DFT results

With rMS-RPBEl, we obtain for Rh7In3 (C2/m) a density of states within about 0.2 eV of the Fermi energy of 0.965 states/eV per atom.
With WC, we obtain for orthorhombic CrZrTaC3 (Imm2, orthorhombic) a density of states within about 0.2 eV of the Fermi energy of 0.431 states/eV per atom, a spin polarisation in the vicinity of the Fermi level of 44.59 % and a maximum site-projected spin moment of 2.260 μ_B.
Measurements on NdSbTe (P4/nmm) find an ordered moment of 1.7 μB (for Nd, 1.8 K, neutron powder diffraction). Calculations on tetragonal NdSbTe (P4/nmm, tetragonal) with HSE yield a density of states within about 0.2 eV of the Fermi energy of 0.069 states/eV per atom, a spin polarisation in the vicinity of the Fermi level of -11.08 % and a maximum site-projected spin moment of 2.865 μ_B.
Calculations on a (1 0 1)-oriented tetragonal Ca2Rh surface (I4/mcm, tetragonal) (thickness t = 4.6 Å) with GGA-PBEsol yield a density of states within about 0.2 eV of the Fermi energy of 0.636 states/eV per atom.
With HSE03, we obtain for the (100) surface of Ti2IrGe2 (P4/mnc) (12.8 Å film) a density of states within about 0.2 eV of the Fermi energy of 0.435 states/eV per atom.
Calculations on a slab cut parallel to the (11-20) plane of TiVC2 (~7 Å thick, indexed on the ordered crystal's axes) with GGA-PBEsol yield a density of states within about 0.2 eV of the Fermi energy of 0.552 states/eV per atom, a spin polarisation in the vicinity of the Fermi level of 40.30 % and a maximum site-projected spin moment of 0.653 μ_B.
Calculations on tetragonal SrCuZnGe2 (P4/nmm, tetragonal) with LDA (remark: doubtful) yield a density of states within about 0.2 eV of the Fermi energy of 0.299 states/eV per atom.
Calculations on a (0 1 0)-oriented monoclinic Sc3AsTe surface (P21/m, monoclinic) (thickness t = 7.9 Å) with r²SCAN yield a density of states within about 0.2 eV of the Fermi energy of 0.862 states/eV per atom.
Calculations on a (101) film of LaSc5Zn4 (about 10 Å thick (on the ordered crystal's own axes), with Zr for the outermost Sc) with HISS yield a density of states within about 0.2 eV of the Fermi energy of 0.555 states/eV per atom.
Calculations on a (1 0 0)-oriented tetragonal VFePtPd surface (I-4m2, tetragonal) (thickness t = 3.8 Å) with HSE12s yield a density of states within about 0.2 eV of the Fermi energy of 0.354 states/eV per atom, a spin polarisation in the vicinity of the Fermi level of -14.52 % and a maximum site-projected spin moment of 3.702 μ_B.
Calculations on a (1 1 0)-oriented cubic Pd2ZnIn surface (Fm-3m, cubic) (thickness t = 11.1 Å) with r²SCAN-L (remark: doubtful) yield a density of states within about 0.2 eV of the Fermi energy of 0.413 states/eV per atom.
Calculations on a (0 1 0)-oriented orthorhombic TiSi surface (Cmmm, orthorhombic) (thickness t = 6.2 Å) with LDA yield a density of states within about 0.2 eV of the Fermi energy of 0.819 states/eV per atom.
Calculations on a (1 0 0)-oriented orthorhombic RuB2 surface (thickness t = 18.5 Å) with HSE yield a density of states within about 0.2 eV of the Fermi energy of 0.140 states/eV per atom.
With r²SCAN+rVV10, we obtain for L12 ScRh3 a density of states within about 0.2 eV of the Fermi energy of 0.802 states/eV per atom and a mean Fermi speed of 4.421 10⁵ m/s.
With r²SCAN, we obtain for a (1 1 0)-oriented orthorhombic W3MoN4 surface (Pmn21, orthorhombic) (thickness t = 8.1 Å) a density of states within about 0.2 eV of the Fermi energy of 0.636 states/eV per atom.
With rMGGAC, we obtain for a (1 0 0)-oriented orthorhombic Sr2Pd2Ga surface (Immm, orthorhombic) (thickness t = 8.6 Å) a density of states within about 0.2 eV of the Fermi energy of 0.656 states/eV per atom.